Crystal  Space group  Case  Theory  Remark  Result  measured
RbMgSb  P4/nmm  external pressure of 1.5 GPa  r2SCAN meta-GGA  -  static dielectric constant κ 10.1  -
KIrS₂  P3̄m1  -  SevenNet-l3i5 (machine-learned potential)  -  ΔH_f -0.65 eV per atom  -
AcCuOTe  P4/nmm  (001) in-plane biaxial strain of -1%  HSE06 hybrid DFT  -  computed E_g 2.23 eV  -
Sr3Fe2O5  Immm  -  HSE06 hybrid DFT  -  ΔH_f -2.32 eV per atom  -
WMoSiGe₃  Cm  -  DFT-LDA  -  DOS near E_F (about ±0.2 eV) 0.199 states/eV per atom  -
cubic double perovskite Sr₂MnWO₆  Fm3̄m  -  MACE-MPA-0 (machine-learned potential)  -  volume per atom 13.8 Å^3/atom  Sr2MnWO6 (P21/c): volume = 12.92 Å³/atom (diffraction)
LuNi₄Ga  F4̄3m  -  HSE12s  -  isotropic Poisson ratio (VRH) 0.390; longitudinal wave velocity of the polycrystalline aggregate 4.453 km/s; transverse sound velocity v_t of the polycrystalline aggregate 1.891 km/s; elastic Debye temperature θ_D 269.8 K  -
Sn2PbSi5  Cmm2  -  r2SCAN meta-GGA  without LO-TO splitting  top zone-centre optical mode 422 cm^-1  -
TaIrSi₂  Pmc2₁  -  DFT (PBEsol)  without LO-TO splitting  top zone-centre optical mode 488 cm^-1  -
manganese thiochromite  P1̄  in the MnCr₂Se₄ lattice  HSE06 hybrid DFT  doubtful  computed E_g 2.19 eV  -
Mg₃PdZn₂  P4/mmm  -  DFT (PBEsol)  -  wavenumber of the lowest-lying optical phonon at the Brillouin zone centre (negative if imaginary) 90.92 cm^-1; e-ph resistivity at 300 K (I ∥ ab) 7.477 μΩ·cm; c-axis electron-phonon resistivity at 300 K 9.057 μΩ·cm; electron-phonon mass enhancement parameter λ 0.366; average distance an electron travels between collisions at 300 K 14.42 nm  -
CaPt₂BP  I4mm  -  DFT-LDA  -  volume per atom 14.3 Å^3/atom  -
Sr₂SCl₂  P3̄m1  -  r²SCAN+D3(BJ)  doubtful: two programs disagree under rev-vdW-DF2  unit-cell edge length c 8.270 Å  -
WInAl₂  I4/mmm  -  OFR2  -  computed E_g 0.00 eV  -
HfSSe  C2/m  in the PtSSe lattice  HSE06 hybrid DFT  -  computed E_g 0.41 eV  -
BeHg₂S₃  Imm2  -  PET-OMat-S (machine-learned potential)  -  volume per atom 21.9 Å^3/atom  -